When Mo$_{5}$Ge$_{3}$ [I4/mcm, #140] (-1.5% strain applied along the [110] axis) is calculated with r²SCAN, the density of states within about 0.4 eV of the Fermi level is 0.638 states/eV per atom, the energy relative to the unstrained cell is 3.463 meV/atom and the uniaxial stress, positive in tension is -4.955 GPa.

We ran PET-OMat-S (machine-learned potential) on RhLi7 [Fm-3m] and found that its volume is 16 Å³ per atom.

When t-HfO$_{2}$ is calculated with PBEsol+SOC, the mean electron effective mass is 0.85 electron masses.

When NbSe [P4/nmm, #129] is calculated with LDA (remark: doubtful: it relaxed to a cell whose proportions differ from the given one's by over 8%), the volume is 17 Å³ per atom.

We ran HLE17 on 1T''-NbTe$_{2}$ and found that its density of states within about 0.2 eV of the Fermi level is 0.475 states/eV per atom.

We ran PBEsol on AuScHg [Cmcm, #63] and found that its density of states within about 0.4 eV of the Fermi level is 0.530 states/eV per atom and its energy relative to the P-62m structure is -31.34 meV/atom.

We ran MACE-MPA-0 (machine-learned potential) on Ti3Ru2Cu [P-3m1] and found that its bulk modulus is 181 GPa.

We ran PET-MAD-S 1.6 (machine-learned potential) on GeGa$_{2}$S$_{4}$ [C2/m, #12] and found that its volume is 21 Å³ per atom.

We ran PBEsol on a 2D form of SnZrS$_{2}$Se$_{2}$ (biaxially strained in plane by +0.5%) and found that its density of states within about 0.2 eV of the Fermi level is 0.157 states/eV per atom, its energy relative to the unstrained cell is 0.401 meV/atom and its mean in-plane stress, positive in tension is 0.366 N/m.

We ran PBEsol on Li$_{3}$AsO$_{4}$ [P$\bar{4}$3n, #218] and found that its hole mass (harmonic mean over directions) is 1.729 m_e and its median energy of the optical transitions is 9.618 eV.

We ran PBEsol on MgZn$_{2}$Au$_{8}$ [C2/m, #12] and found that its mean distance from the Mg site to its 12 nearest neighbours is 2.879 Å.

We ran HSE06 on zircon VScO$_{4}$ and found that its computed band gap is 4.2 eV. In the lab, it shows an optical gap of 3.49 eV (77 K, lowest band of the luminescence excitation spectrum).

We ran EAM (force field) on Mo$_{4}$WTa$_{5}$ [P4/mmm, #123] and found that its bulk modulus is 222 GPa.

When C$_{18}$H$_{10}$Cl$_{2}$O$_{2}$S$_{2}$ [P2$_{1}$/c, #14] is calculated with r2SCAN+D3(BJ)-ATM, the volume is 11 Å³ per atom. When it is measured, the volume is 11.04 Å³/atom (130 K, diffraction).

We ran PBEsol on K$_{2}$MgSiSe$_{4}$ [I$\bar{4}$2m, #121] and found that its lowest optical phonon at the zone centre (negative if imaginary) is 41.45 cm⁻¹.

When Hf$_{4}$N$_{2}$AsS [P$\bar{6}$m2, #187] (keeping the Hf$_{4}$C$_{2}$AsS lattice) is calculated with PBEsol, the reflectance at 589 nm is 53.64 %, the refractive index at 589 nm is 2.997, the extinction coefficient at 589 nm is 3.144, the refractive index at 193 nm is 2.162 and the extinction coefficient at 193 nm is 1.612.